B4 ZnO, -1% biaxial strain parallel to (0001) by Tersoff (force field) → V/N 11.7 Å3/atom; vs measured: unstrained ZnO (P63mc): volume 11.90 Å³/atom (293 K, diffraction)
zinc-blende BN, -1.5% biaxial strain parallel to (001) by DFT-PBE (remark: without LO-TO splitting) → highest-frequency Γ mode without LO–TO splitting 1093 cm-1; vs measured: unstrained BN (zinc blende, F-43m): highest zone-centre phonon 1055 cm⁻¹ (UV Raman)
antifluorite Li2Se in Fm-3m, no. 225, -1.6% uniaxial strain parallel to [001] by DFT-PBEsol → density 2.960 g/cm3, mean nearest-neighbor separation 2.567 Å, minimum distance from Se to its nearest neighbors 2.567 Å, maximum first-shell bond length around selenium 2.567 Å, average lateral strain 0.349 %; vs measured: unstrained Li2Se (Fm-3m): density 2.91 g/cm³
rhombohedral GeTe by B3PW91 → calculated direct gap E_g,dir 1.506 eV
Ga2NP in P3m1 by DFT-PBEsol → ΔE_f -0.24 eV/atom
B1 ZrN by DFT-r2SCAN → electronic DOS in a window of about ±0.4 eV centered on the Fermi energy 0.320 states/eV per atom, direction-averaged ω_p 8.905 eV, orientationally averaged ρλ figure of merit 6.689 10⁻¹⁶ Ω m²; vs measured: ZrN (Fm-3m): plasma energy 7.35 eV (film, 295 K, Drude-Lorentz fit to published optical spectra)
clausthalite (PbSe), +0.75% biaxial strain parallel to (001) by WC → E(ε) − E(0) 1.299 meV per atom, mean in-plane stress σ_∥ (positive = tensile) 1.069 GPa
Ca2MgWO6 in Fm-3m, no. 225 by DFT-PBEsol (remark: doubtful) → average electron effective mass 1.00 mₑ
rutile ZnF2 in P42/mnm by WC → calculated direct gap E_g,dir 3.494 eV; vs measured: band gap 7.0 eV
rock-salt LaP in Fm-3m, at 2 GPa by DFT-PBEsol → cell length a 5.930 Å, density 5.411 g/cm3, mean nearest-neighbor separation 2.965 Å, minimum distance from La to its nearest neighbors 2.965 Å, maximum first-shell bond length around lanthanum 2.965 Å, (V − V_0)/V_0 -2.411 %; vs measured: LaP (Fm-3m) at ambient pressure: density 5.22 g/cm³; LaP (cubic, Fm-3m) at ambient pressure: a = 6.02 Å
GeSi2 in P3m1, no. 156 by PET-OMAD-S (machine-learned potential) → V/N 20.8 Å3/atom
3C-SiC, -1.6% uniaxial strain parallel to [110] by optB88-vdW → calculated band gap 1.59 eV; vs measured: unstrained SiC (3C, F-43m): band gap 2.39 eV (298 K)
B1 SrS by DFT-PBE → Voigt–Reuss–Hill shear modulus 32.37 GPa, Young's modulus E in the Hill approximation 79.48 GPa, elastic constant C11 108.1 GPa, elastic constant C12 18.88 GPa, elastic constant C44 26.07 GPa
beta-Li3N, +1.5% uniaxial strain parallel to [1-100] by PET-MAD-S 1.6+D3(BJ) (machine-learned potential) → E(ε) − E(0) 0.634 meV per atom, uniaxial stress σ (positive in tension) 1.713 GPa
AlB2-type ScB2 in P6/mmm by DFT (LDA) → V/N 9.6 Å3/atom; vs measured: volume 10.08 Å³/atom (diffraction)
WAlC2 in P3m1 by DFT-PBEsol → orientationally averaged ρλ figure of merit 15.01 10⁻¹⁶ Ω m², ρλ perpendicular to the c-axis 16.78 10⁻¹⁶ Ω m², ρλ figure of merit for c-axis transport 12.40 10⁻¹⁶ Ω m², Poisson's ratio (Voigt–Reuss–Hill average) 0.348, longitudinal sound velocity v_l (polycrystalline) 5.953 km/s, polycrystalline transverse sound velocity 2.873 km/s
Ba2RuTaO6 in Fm-3m, no. 225 by DFT-PBEsol → density 8.311 g/cm3, mean nearest-neighbor separation 2.167 Å, cell length a 8.050 Å, ⟨d_NN⟩ (Ru site, 6-fold coordination) 2.032 Å
B1 NaF, pressure: 3 GPa by DFT-PBEsol → average electron effective mass 0.56 mₑ
CsRbO6Br2 in R3m, no. 160 by DFT-PBEsol → ΔE_f -0.72 eV/atom
Cd3SnS4 in P4/mmm, no. 123 by DFT-PBEsol → electronic DOS in a window of about ±0.2 eV centered on the Fermi energy 0.120 states/eV per atom, Voigt–Reuss–Hill shear modulus 34.27 GPa, Young's modulus E in the Hill approximation 89.43 GPa, elastic constant C11 114.8 GPa, elastic constant C12 65.99 GPa, elastic constant C13 44.99 GPa
chalcopyrite AgAlS2 by PET-OMAD-S (machine-learned potential) → V/N 20.7 Å3/atom; vs measured: volume 20.80 Å³/atom (diffraction)
NbVN2 in P-6m2, no. 187 by DFT-r2SCAN → V/N 9.7 Å3/atom
berndtite (SnS2) in P-3m1, no. 164, (0001) biaxial strain, ε_∥ = +1%, ε_⊥ = 0 by PBE+D3(BJ) → E(ε) − E(0) 2.008 meV per atom, mean in-plane stress σ_∥ (positive = tensile) 1.487 GPa
GaSb-I, -1% uniaxial strain parallel to [001] by PET-MAD-S 1.6 (machine-learned potential) → V/N 28.8 Å3/atom